First-principles data

Measurements on TiO2 (brookite, Pbca) find a mean surface energy of 1 J/m² (calorimetry). Calculations on a (010) slab of brookite (titanium dioxide) (13.9 Å film) with CHGNet 0.3.0 (machine-learned potential) yield an E<sub>surf</sub> of 0.73 J/m².
With GGA-PBEsol, we obtain for monoclinic ordered Ge<sub>1.5</sub>Si<sub>1.5</sub>N<sub>4</sub> (C2) a K<sub>0</sub> of 228 GPa.
With RPBE, we obtain for neutral Vac<sub>Si</sub> in cubic nickel disilicide (Fm-3m) (24-atom cell) a D(E) averaged from about 0.4 eV below to about 0.4 eV above E<sub>F</sub> of 0.292 states/eV per atom.
With r²SCAN, we obtain for neutral Vac<sub>C</sub> (4-fold site) in tetragonal PbSi<sub>4</sub>C<sub>5</sub> (I-4) (30-atom cell) a net magnetic moment of the simulation cell (spin only) of 2 μB and a largest local magnetic moment (spin contribution) of 0.130 μB.
Calculations on the PbCl2-type thorium disulfide (001) surface (12.8 Å film) with PBE0 yield a calculated electronic band gap of 3.09 eV.
In experiments on AlN (F-43m), the smallest direct gap is 5.93 eV (film, spectroscopic ellipsometry). Calculations on the (10-10) surface of layered hexagonal AlN (P63/mmc) (14.3 Å film) with PBE+D3 yield a calculated E<sub>g</sub> (direct) of 1.733 eV.
Calculations on neutral Vac<sub>Sc</sub> in C15 Ni<sub>2</sub>Sc (24-atom cell) with r²SCAN yield a mean outward displacement of first-shell atoms from the defect site of -0.059 Å and a greatest distance moved by any host atom of 0.485 Å.
Calculations on neutral Vac<sub>Te</sub> (3-fold site) in monoclinic BiAuTe<sub>4</sub> (P2/m) (24-atom cell) with GGA-PBEsol yield a D(E) averaged from about 0.4 eV below to about 0.4 eV above E<sub>F</sub> of 0.418 states/eV per atom.